Computed values

- HfTaWC [P-6m2]: MACE-MPA-0 (machine-learned potential) elastic constant C11 195.6 GPa, elastic constant C12 268.0 GPa, elastic constant C13 128.8 GPa, elastic constant C33 269.9 GPa, elastic constant C44 20.64 GPa
- PbCdSSe [R3m, no. 160]: PET-OMat-S (machine-learned potential) elastic constant C11 45.32 GPa, elastic constant C12 27.82 GPa, elastic constant C13 24.29 GPa, elastic constant C33 45.28 GPa, elastic constant C44 -7.48 GPa
- HfSi$_{2}$C$_{3}$ [P3m1, no. 156]: SevenNet-l3i5 (machine-learned potential) elastic constant C11 291.8 GPa, elastic constant C12 116.4 GPa, elastic constant C13 64.32 GPa, elastic constant C33 269.3 GPa, elastic constant C44 -40.91 GPa
- austenite (Fe): r2SCAN (remark: not the ground state; doubtful) elastic constant C11 91.62 GPa, elastic constant C12 185.8 GPa, elastic constant C44 71.09 GPa; vs measured: C11 = 154 GPa (fcc, 1428 K), C12 = 122 GPa (fcc, 1428 K), C44 = 77 GPa (γ (fcc), single crystal, 1428 K, adiabatic, approximate)
- IrPdGe [P6$_{3}$/mmc, no. 194]: MACE-MPA-0 (machine-learned potential) elastic constant C11 216.0 GPa, elastic constant C12 306.6 GPa, elastic constant C13 153.7 GPa, elastic constant C33 349.6 GPa, elastic constant C44 43.36 GPa
- HfSi$_{4}$C$_{5}$ [R3m, no. 160]: PET-MAD-S 1.6 (machine-learned potential) elastic constant C11 400.3 GPa, elastic constant C12 118.7 GPa, elastic constant C13 75.96 GPa, elastic constant C33 473.6 GPa, elastic constant C44 -38.16 GPa
- ordered Ta$_{0.5}$Nb$_{0.5}$N [P3m1, no. 156]: PET-OMat-S (machine-learned potential) elastic constant C11 209.6 GPa, elastic constant C12 200.9 GPa, elastic constant C13 197.1 GPa, elastic constant C33 438.7 GPa, elastic constant C44 -66.02 GPa
- Zr2HfS6 [P-3m1]: r2SCAN (remark: doubtful: the cell is unstable against strain in DFT) elastic constant C11 146.7 GPa, elastic constant C12 80.20 GPa, elastic constant C13 113.7 GPa, elastic constant C33 108.5 GPa, elastic constant C44 64.17 GPa
- Ga$_{2}$ZnSnO$_{6}$ [P$\bar{6}$m2, no. 187]: MACE-MPA-0 (machine-learned potential) elastic constant C11 2.91 GPa, elastic constant C12 400.8 GPa, elastic constant C13 88.15 GPa, elastic constant C33 153.6 GPa, elastic constant C44 31.14 GPa
- KNbSe3 [R3m]: LDA (remark: doubtful: the cell is unstable against strain in DFT) elastic constant C11 37.57 GPa, elastic constant C12 92.25 GPa, elastic constant C13 38.79 GPa, elastic constant C33 71.49 GPa, elastic constant C44 -141.1 GPa
- PtIr$_{3}$Si$_{4}$ [P4mm, no. 99]: PET-OMat-S (machine-learned potential) elastic constant C11 196.7 GPa, elastic constant C12 248.0 GPa, elastic constant C13 153.9 GPa, elastic constant C33 310.2 GPa, elastic constant C44 90.82 GPa
- RuSi2 [Fm-3m]: PET-MAD-S 1.6 (machine-learned potential) (remark: doubtful: the cell is unstable against strain in DFT) elastic constant C11 137.1 GPa, elastic constant C12 142.1 GPa, elastic constant C44 -34.41 GPa
- LuWAs$_{3}$ [R$\bar{3}$c, no. 167]: PET-MAD-S 1.6 (machine-learned potential) elastic constant C11 150.8 GPa, elastic constant C12 173.8 GPa, elastic constant C13 71.17 GPa, elastic constant C33 130.5 GPa, elastic constant C44 54.51 GPa
- Na2LiAsO4 [P-6m2]: SevenNet-l3i5 (machine-learned potential) elastic constant C11 76.74 GPa, elastic constant C12 111.2 GPa, elastic constant C13 24.53 GPa, elastic constant C33 84.71 GPa, elastic constant C44 39.40 GPa
- δ-TiH2 [Fm-3m]: PW91 (remark: doubtful: the cell is unstable against strain in DFT) elastic constant C11 118.1 GPa, elastic constant C12 151.2 GPa, elastic constant C44 -20.45 GPa
- AgIn [Pm$\bar{3}$m, no. 221]: MACE-MPA-0 (machine-learned potential) elastic constant C11 44.81 GPa, elastic constant C12 50.60 GPa, elastic constant C44 8.54 GPa
- PdNiAuZn [F$\bar{4}$3m, no. 216]: PET-OMat-S (machine-learned potential) elastic constant C11 137.8 GPa, elastic constant C12 153.8 GPa, elastic constant C44 83.73 GPa
- CoCu$_{2}$Ti [P4mm, no. 99]: EAM (force field) (remark: doubtful: it relaxed to a cell whose proportions differ from the given one's by over 8%) elastic constant C11 111.1 GPa, elastic constant C12 118.8 GPa, elastic constant C13 102.7 GPa, elastic constant C33 125.3 GPa, elastic constant C44 81.17 GPa
- InSbCl$_{3}$I$_{3}$ [P3, no. 143]: MACE-MPA-0+D3(BJ) (machine-learned potential) elastic constant C11 26.08 GPa, elastic constant C12 9.81 GPa, elastic constant C13 2.53 GPa, elastic constant C33 9.03 GPa, elastic constant C44 0.02 GPa
- VBr$_{2}$ [P$\bar{3}$m1, no. 164], at the lattice parameters of VI$_{2}$: PBE+D3(BJ) elastic constant C11 45.03 GPa, elastic constant C12 3.13 GPa, elastic constant C13 -2.98 GPa, elastic constant C33 -0.97 GPa, elastic constant C44 2.79 GPa, largest spin moment on one atom 2.668 μB
- Cu2AgSn [Fm-3m]: SevenNet-l3i5 (machine-learned potential) elastic constant C11 91.66 GPa, elastic constant C12 104.9 GPa, elastic constant C44 24.66 GPa
- InCd3 [Pm-3m]: PET-OMat-S (machine-learned potential) elastic constant C11 41.40 GPa, elastic constant C12 29.95 GPa, elastic constant C44 -2.36 GPa
- LaBi [Fm-3m], on the lattice of LaSb: PET-OMAD-S (machine-learned potential) elastic constant C11 114.3 GPa, elastic constant C12 4.39 GPa, elastic constant C44 -9.46 GPa
- LiAlO$_{2}$ [R$\bar{3}$m, no. 166]: LDA (remark: doubtful: the cell is unstable against strain in DFT) elastic constant C11 307.6 GPa, elastic constant C12 78.04 GPa, elastic constant C13 36.93 GPa, elastic constant C33 447.1 GPa, elastic constant C44 -42.95 GPa
- AuCu$_{3}$In$_{4}$ [P3m1, no. 156]: MACE-MPA-0 (machine-learned potential) elastic constant C11 50.31 GPa, elastic constant C12 47.45 GPa, elastic constant C13 61.71 GPa, elastic constant C33 102.8 GPa, elastic constant C44 1.43 GPa
- Ba$_{4}$HgSnS$_{6}$ [P$\bar{3}$m1, no. 164]: PET-OMat-S (machine-learned potential) elastic constant C11 -7.65 GPa, elastic constant C12 110.5 GPa, elastic constant C13 33.04 GPa, elastic constant C33 61.45 GPa, elastic constant C44 -26.01 GPa
- HfSiGe2 [P3m1]: PET-OMat-S (machine-learned potential) elastic constant C11 72.75 GPa, elastic constant C12 34.41 GPa, elastic constant C13 47.15 GPa, elastic constant C33 144.6 GPa, elastic constant C44 -62.04 GPa
- In$_{3}$Au$_{3}$GaSb [R3m, no. 160]: MACE-MPA-0 (machine-learned potential) elastic constant C11 63.68 GPa, elastic constant C12 54.22 GPa, elastic constant C13 46.01 GPa, elastic constant C33 44.68 GPa, elastic constant C44 11.25 GPa
- PbHgS$_{2}$ [P$\bar{4}$m2, no. 115]: PBEsol (remark: doubtful: the cell is unstable against strain in DFT) elastic constant C11 60.69 GPa, elastic constant C12 35.00 GPa, elastic constant C13 44.95 GPa, elastic constant C33 58.31 GPa, elastic constant C44 -35.35 GPa
- InB$_{3}$Sb$_{4}$ [R3m, no. 160]: PET-OMat-S (machine-learned potential) elastic constant C11 137.2 GPa, elastic constant C12 37.14 GPa, elastic constant C13 24.80 GPa, elastic constant C33 60.38 GPa, elastic constant C44 -0.58 GPa
- MgGeO$_{2}$ [P4mm, no. 99]: vdW-DF-cx (remark: doubtful: the cell is unstable against strain in DFT) elastic constant C11 62.09 GPa, elastic constant C12 99.04 GPa, elastic constant C13 11.81 GPa, elastic constant C33 19.17 GPa, elastic constant C44 -10.18 GPa
- body-centered cubic K: PET-OMAD-S (machine-learned potential) elastic constant C11 1.22 GPa, elastic constant C12 6.14 GPa, elastic constant C44 3.10 GPa; vs measured: C11 = 3.71 GPa (single crystal), C12 = 3.1 GPa (300 K), C44 = 1.88 GPa (single crystal, 298 K, adiabatic)